Na$_2$BaSbH [P4/mmm] by r²SCAN+rVV10 → V/N 26.4 Å3/atom
YPd$_2$BeSi [I4mm] by r²SCAN → V/N 16.1 Å3/atom
lead tetrachloride (PbCl$_4$) [P-43m] by r²SCAN+rVV10 → V/N 29.7 Å3/atom; vs observed: PbCl4 (C2/c): volume = 30.40 Å³/atom (150 K, diffraction)
BaPdAs [P-6m2] by r²SCAN+rVV10 → V/N 25.8 Å3/atom
TaRuAs [F-43m] by r²SCAN → V/N 17.4 Å3/atom
KZnSiP$_2$ [C2/m] by r²SCAN → V/N 21.8 Å3/atom
KAg$_2$As [Pmmn] by r²SCAN → V/N 25.6 Å3/atom
SrMgIn$_8$ [P4/m] by GGA-PBEsol → V/N 25.9 Å3/atom
ordered AgTe$_{0.25}$S$_{1.75}$ [R3] by r²SCAN → V/N 21.0 Å3/atom
MgSn(BO3)2 [R-3] by r²SCAN → V/N 9.6 Å3/atom; vs observed: volume = 9.55 Å³/atom (diffraction)
CoCuAl2 [Cmme] by r²SCAN → V/N 12.1 Å3/atom
NaCuH3 [I4/mcm] by r²SCAN → V/N 8.3 Å3/atom
InGaO$_3$ [Pna2$_1$] by HSE → V/N 11.9 Å3/atom; vs observed: InGaO3 (P63/mmc): volume = 11.42 Å³/atom (diffraction)
rhombohedral yttrium oxyfluoride by r²SCAN+D4 → V/N 13.0 Å3/atom; vs observed: volume = 13.10 Å³/atom (diffraction)
bixbyite In2O3 [Ia-3] by r²SCAN → V/N 13.1 Å3/atom; vs observed: volume = 12.94 Å³/atom (diffraction)
CaIn$_2$P$_2$ [P6$_3$/mmc] by r²SCAN → V/N 24.8 Å3/atom; vs observed: volume = 24.39 Å³/atom (90 K, diffraction)
indium(I) chloride (InCl) [Cmcm] by vdW-DF-cx → V/N 28.0 Å3/atom; vs observed: InCl (P213): volume = 29.56 Å³/atom (diffraction)
CaLa2B10O19 [C2] by r²SCAN → V/N 10.3 Å3/atom; vs observed: volume = 10.33 Å³/atom (diffraction)
silver chromium diselenide (AgCrSe$_2$) [R3m] by r²SCAN → V/N 21.2 Å3/atom; vs observed: volume = 20.66 Å³/atom (4 K, diffraction)
ZnPt(CN)4 [Pccm] by r²SCAN → V/N 18.6 Å3/atom
cinnabar-type HgO [P3121] by r²SCAN → V/N 16.8 Å3/atom; vs observed: HgO (Imm2): volume = 16.13 Å³/atom (diffraction)
LiPHF5 [P-1] by r²SCAN → V/N 10.9 Å3/atom
Ti$_2$Nb$_7$S [Amm2] by r²SCAN → V/N 17.4 Å3/atom
Co$_2$GeO$_6$ [C2/m] by r²SCAN → V/N 9.4 Å3/atom